DFT results

| Formula | Space group | Case | Theory | Remark | Result | measured |
|---|---|---|---|---|---|---|
| CuTiSe2 | Cm | - | DFT (r2SCAN) | - | elastic shear modulus 34 GPa; E 90 GPa | - |
| Ag2NbSbO6 | C2/m | - | DFT (r2SCAN) | - | calculated E_g 2.1 eV | - |
| Ti5Mn3C | P4/mmm | - | DFT (PBEsol) | - | compression modulus 198 GPa | - |
| Sn2MoTe5 | P-1 | - | r2SCAN+rVV10 | - | average volume per atom 30 Å^3/atom | - |
| Ti7Si3 | P-1 | - | DFT (r2SCAN) | - | max. atomic moment 0.33 μB; magnetization 0.00 T; magnitude of the spin polarisation of the Fermi-level density of states 0.00 %; energy of the lowest non-ferromagnetic order relative to the ferromagnetic state -5 meV per magnetic atom | - |
| SrTaCu2As3 | P222_1 | - | DFT (r2SCAN) | - | density 6.90 g/cm^3; decomposition energy (negative if stable) 76 meV per atom; crystal binding energy relative to isolated atoms 4.29 eV/atom; density of states at the Fermi level 0.08 per eV per atom | - |
| BiCd2Cl7 | P2_1 | - | rev-vdW-DF2 | - | density 3.73 g/cm^3; decomposition energy (negative if stable) 57 meV per atom | - |
| Cu2VO3 | C2/m | - | r2SCAN+U | - | density 5.63 g/cm^3; decomposition energy (negative if stable) 59 meV per atom; density of states at the Fermi level 0.22 per eV per atom | - |
| CuBeO2 | P4_2/mmc | element: Cu | PBEsol+U+V | - | average U value from linear response theory 9.18 eV; average intersite interaction V with the ligands from linear-response theory 0.98 eV; d-orbital contribution to the valence band maximum from PBEsol+U+V 11 % | - |
| Mg3Be7H20 | P2_1 | - | r2SCANh | the crystal is unstable | ΔE for H2 release 0.25 eV per molecule | - |
| Zr3N4 | Cmcm | - | DFT (r2SCAN) | - | net spin moment 0.0 μB per atom | - |
| SiB5C | C2/m | (111) surface | DFT (r2SCAN) | - | E_vac − E_F 5.4 eV | - |
| Ni2Pd7Sb | C2/m | - | DFT (r2SCAN) | the magnetic order is undecided | max. atomic moment 1.16 μB; magnetization 0.22 T; magnitude of the spin polarisation of the Fermi-level density of states 57 %; energy of the lowest non-ferromagnetic order relative to the ferromagnetic state 0.0 meV per magnetic atom | - |
| ZrTi2Fe | Cmcm | - | DFT (r2SCAN) | - | max. atomic moment 1.41 μB; magnetization 0.00 T; magnitude of the spin polarisation of the Fermi-level density of states 0.00 %; energy of the lowest non-ferromagnetic order relative to the ferromagnetic state -25 meV per magnetic atom | - |
| Fe2TiSi | Fm-3m | no spin | DFT (r2SCAN) | - | calculated E_g 0.8 eV | Fe2TiSi (full Heusler L2_1, Fm-3m): band gap = 0.4 eV (film, 300 K, optical absorption) |
| Mn2Co3Al | Cmmm | - | DFT (r2SCAN) | - | max. atomic moment 3.20 μB; magnetization 1.69 T; magnitude of the spin polarisation of the Fermi-level density of states 19 %; energy of the lowest non-ferromagnetic order relative to the ferromagnetic state 36 meV per magnetic atom | - |